Simulation summary

| Formula | Symmetry | System | Functional | Remark | Result | expt. |
|---|---|---|---|---|---|---|
| W₂Al₂BC | Amm2 | - | revPBE | - | density of states within about 0.2 eV of the Fermi level 0.335 states/eV per atom | - |
| K5CuSb2 | R-3m | +2.4% biaxial strain in the (0001) plane | r2SCAN+D3(BJ)-ATM | without LO-TO splitting | highest zone-center phonon 247 cm-1 | - |
| Hf3S5Te | - | sheet, +6% biaxial strain in its plane | GGA-PBE | - | mean distance to the nearest neighbour 2.638 Å; height between the outermost atoms 3.115 Å; shortest distance from S to its first shell of neighbours 2.596 Å; longest distance from S to its first shell of neighbours 2.610 Å | - |
| Ta₂Nb₂AsBi₃ | C2 | +1% biaxial strain in the (001) plane | GGA-PBE | - | density of states within about 0.2 eV of the Fermi level 0.280 states/eV per atom | - |
| Li₂O | Fm3̄m | +3.6% biaxial strain in the (001) plane, other dimensions held | GGA-PBE | - | theoretical smallest direct gap 4.681 eV | - |
| LiPSe₂ | P4/mmm | - | WC | - | transverse speed of sound in a polycrystal 3.000 km/s; elastic Debye temperature 377.4 K | - |
| Zr₂GeO₆ | I4/mmm | - | rigid-ion Morse (force field) | without LO-TO splitting | highest zone-center phonon 906 cm-1 | - |
| HfV₃Nb₂N₆ | P3m1 | - | GGA-PBE | - | theoretical band gap 0.00 eV | - |
| dolomite-type CaB₂SnO₆ | - | at 4 GPa | PET-OMAD-S (machine-learned potential) | - | volume 10.6 Å³/atom | CaB2SnO6 (R-3) at ambient pressure: volume = 10.96 Å³/atom (diffraction) |
| ordered Sn₀.₅GeSi₁.₅N₄ | C2 | - | GGA-PBEsol | - | transverse speed of sound in a polycrystal 4.523 km/s; elastic Debye temperature 675.6 K | - |
| Li₄TiCO₆ | C2 | -3% biaxial strain in the (001) plane, other dimensions held | HSE | - | theoretical band gap 6.21 eV | - |
| rutile (TiO₂) | - | -3% biaxial strain in the (001) plane | r²SCAN | - | theoretical smallest direct gap 2.301 eV | unstrained TiO2 (rutile, P42/mnm): smallest direct gap = 3.2 eV |